With HSE06+D3, we obtain for β-GaS (P63/mmc) (+2.4% shear strain between [1-100] and [0001]) a theoretical smallest direct gap of 2.812 eV, an energy relative to the unstrained cell of 0.222 meV/atom and a shear stress of 0.132 GPa. When unstrained GaS (hexagonal, P63/mmc) is measured, the smallest direct gap is 3.05 eV.

Calculations on NaGaO2 (R-3m) (+3% biaxial strain in the (0001) plane, other dimensions held) with DFT-PBEsol (remark: without LO-TO splitting) yield a highest zone-center phonon frequency of 518 cm-1.

With PBEsol+SOC, we obtain for AuPdZr2 (Fm-3m, no. 225) a density of states within about 0.2 eV of the Fermi level of 1.173 states/eV per atom.

With DFT-r2SCAN, we obtain for Rb2TeS2 (Cmc21, no. 36) ((001) plane strained biaxially by +3%) a volume of 34.5 Å³/atom.

Calculations on PbNbO3 (Pm-3m) with MACE-MPA-0 (machine-learned potential) (remark: without LO-TO splitting) yield a highest zone-center phonon frequency of 409 cm-1.

Calculations on WYN3 (R3c, no. 161) (at 10 gigapascals) with DFT-HSE06 yield a theoretical smallest direct gap of 2.514 eV.

Calculations on LaCuTe (P-6m2) (on the lattice of LaPdTe) with DFT-HSE06 yield a theoretical band gap of 0.00 eV.

With DFT-HSE06, we obtain for SnPbAg2Cl6 (R3, no. 146) a theoretical smallest direct gap of 4.161 eV, a hole mass (harmonic mean over directions) of 2.077 m_e, a shear modulus (Hill average) of 3.00 GPa, a Young's modulus (Hill average) of 8.42 GPa, an elastic constant C11 of 24.09 GPa and an elastic constant C12 of 18.67 GPa.

Calculations on MgLiN (P42/mmc) with PET-MAD-S 1.6 (machine-learned potential) yield a volume of 11.5 Å³/atom.

Calculations on scheelite-type HfSiO4 (I41/a, no. 88) ((110) plane strained biaxially by +2.4%) with HSE12s yield a theoretical smallest direct gap of 6.967 eV.

With mBEEF, we obtain for Al4BiAsSb2 (R3m) a formation energy of -0.27 eV/atom.

With PET-OMat-S (machine-learned potential), we obtain for NbHfSi2As2 (P4mm, no. 99) (remark: without LO-TO splitting) a highest zone-center phonon frequency of 341 cm-1.

With Stillinger-Weber (force field), we obtain for Zn2Hg3CdSe6 (P3m1, no. 156) a shear modulus (Hill average) of 23.05 GPa, a Young's modulus (Hill average) of 60.93 GPa, an elastic constant C11 of 96.36 GPa, an elastic constant C12 of 44.07 GPa, an elastic constant C13 of 36.93 GPa and an elastic constant C33 of 85.87 GPa.

Calculations on Zn4PdY (R3m, no. 160) with DFT-r2SCAN yield a formation energy of -0.41 eV/atom.

Calculations on MnP-type NiGe ((010) plane strained biaxially by +1.6%) with DFT-HSE06 yield a volume of 13.3 Å³/atom. In the lab, unstrained NiGe (Pnma) shows a volume of 13.40 Å³/atom (diffraction).

Calculations on AuScGe (P63mc, no. 186) (-1% strain applied along the [11-20] axis) with DFT-PBEsol (remark: doubtful) yield an electron-phonon coupling constant λ of 0.329 and an electrons' mean free path at 300 K of 51.89 nm.

With rVV10, we obtain for ZnN6 (P21/c, no. 14) ((100) plane strained biaxially by +0.5%) a lowest optical phonon at the zone centre (negative if imaginary) of 30.81 cm⁻¹.

Calculations on InZnPtBa (Cm, no. 8) with DFT-PBEsol yield a density of states within about 0.4 eV of the Fermi level of 0.574 states/eV per atom.

With DFT-PBEsol, we obtain for W2Mo4RuAg (Pmmm) a lowest optical phonon at the zone centre (negative if imaginary) of 71.01 cm⁻¹.

With DFT-HSE06, we obtain for AlGaCdSeS2Te (P1, no. 1) a theoretical smallest direct gap of 2.545 eV.

Calculations on Nb2Mo2SSe7 (P3m1) with rVV10 yield a lowest optical phonon at the zone centre (negative if imaginary) of 14.07 cm⁻¹.

With DFT-PBEsol, we obtain for Al2AuCuO4 (P-6m2, no. 187) ((1,1) superlattice) a hole mass (harmonic mean over directions) of 0.428 m_e, a shear modulus (Hill average) of 78.54 GPa, a Young's modulus (Hill average) of 206.8 GPa, a highest zone-centre vibration of the computed cell of 804.3 cm⁻¹, a Poisson's ratio (Hill average) of 0.317 and a longitudinal speed of sound in a polycrystal of 6.261 km/s.

Calculations on CrMgSr2O6 (I4/m, no. 87) with DFT-r2SCAN yield a lowest optical phonon at the zone centre (negative if imaginary) of 25.68 cm⁻¹.

With DFT-r2SCAN, we obtain for VSnHf2O8 (Cmm2, no. 35) a net magnetic moment of 0.08 μB/atom.